* zinc-blende InSb (space group F-43m): PBE (remark: doubtful) HV (empirical estimate) 2.809 GPa, polycrystalline longitudinal sound velocity 3.381 km/s, transverse acoustic velocity vT in polycrystalline form 1.860 km/s, Debye temperature from elastic constants 186.0 K [measured: Knoop hardness = 223 kgf/mm² (zincblende, 300 K), longitudinal speed of sound = 3.8 km/s, transverse speed of sound = 1.91 km/s (293 K), Debye temperature = 202.5 K (zincblende, from elastic constants, referred to 0 K)]
* zinc blende AlP (space group F-43m): LDA HV (empirical estimate) 7.120 GPa, polycrystalline longitudinal sound velocity 7.932 km/s, transverse acoustic velocity vT in polycrystalline form 4.452 km/s, Debye temperature from elastic constants 541.4 K [measured: microindentation hardness = 5.5 GPa, Debye temperature = 687 K (300 K)]
* zinc-blende GaP (space group F-43m): r2SCAN HV (empirical estimate) 8.467 GPa, polycrystalline longitudinal sound velocity 6.375 km/s, transverse acoustic velocity vT in polycrystalline form 3.713 km/s, Debye temperature from elastic constants 447.6 K [measured: nanoindentation hardness = 10.9 GPa (load 0.01 N), longitudinal speed of sound = 6.3 km/s, transverse speed of sound = 3.75 km/s, Debye temperature = 444 K (from elastic constants)]